Computed values

Compound  Space group  Case  Method  Result  experiment
WSTe  -  2D form, two monolayers in the same orientation, sulfur above tungsten  LDA  bilayer E_bind per unit area 0.358 J/m2  -
Ga2AsP  P21/m  2 + 2 superlattice  HSE06@PBE  calculated band gap 1.03 eV  Ga2AsP (alloy, F-43m): band gap 2.0 eV (300 K)
BiSbSeTe2  -  2D form, two monolayers stacked with a 180° twist, tellurium above antimony  optB86b-vdW  calculated min. direct gap 0.553 eV  -
TiSi2C3  P63mc  -  TPSS  formation energy per atom -0.23 eV/atom  -